Simulation summary

At the MACE-MPA-0 (machine-learned potential) level, NaC (sodium carbide) (space group I4_1/acd) shows a bulk elastic modulus of 51 GPa.
At the PET-MAD-S 1.6+D3(BJ) (machine-learned potential) level, Bi2Te3 (bismuth(III) telluride) (space group R-3m) shows a bulk elastic modulus of 28 GPa. Experimentally, it has a bulk modulus of 28.1 GPa (powder, equation-of-state fit below 3.2 GPa).
According to DFT-PBE, ScLaAl2O6 (scandium lanthanum aluminum oxide) (space group P-3m1) has a bulk elastic modulus of 165 GPa.
At the MACE-MPA-0 (machine-learned potential) level, BiRu2AsO6 (space group R3) (remark: doubtful: it relaxed to a cell whose proportions differ from the given one's by over 8%) shows a bulk elastic modulus of 90 GPa.
According to PET-OMat-S (machine-learned potential), Cr2VWMn4 intermetallic (space group R-3m) has a bulk elastic modulus of 219 GPa.
According to PET-MAD-S 1.6 (machine-learned potential), NbTi2Si2Ge (space group P2/m) has a bulk elastic modulus of 126 GPa.
According to PET-MAD-S 1.6 (machine-learned potential), SnSi4C5 (space group I-4m2) has a bulk elastic modulus of 194 GPa.
According to DFT-PBE, zinc-blende mercuric sulfide (on the lattice of CdS) has a bulk elastic modulus of 59 GPa. Measurements on unstrained HgS (cinnabar, P3121) find a bulk modulus of 19.4 GPa (diamond-anvil powder XRD).
According to DFT-r2SCAN, B2 TiZn (space group Pm-3m) (started as Pmma) has a bulk elastic modulus of 126 GPa.
According to PET-MAD-S 1.6 (machine-learned potential), Ga3Al2N2As3 (space group Imm2) has a bulk elastic modulus of 96 GPa.
At the DFT-PBEsol level, Cd2ZnTe3 (cadmium zinc telluride) (space group P3m1) shows a bulk elastic modulus of 44 GPa.
According to PET-OMat-S (machine-learned potential), rock-salt scandium antimonide has a bulk elastic modulus of 64 GPa. Experiment gives ScSb (Fm-3m) a bulk modulus of 58 GPa (powder, synchrotron X-ray diffraction under pressure).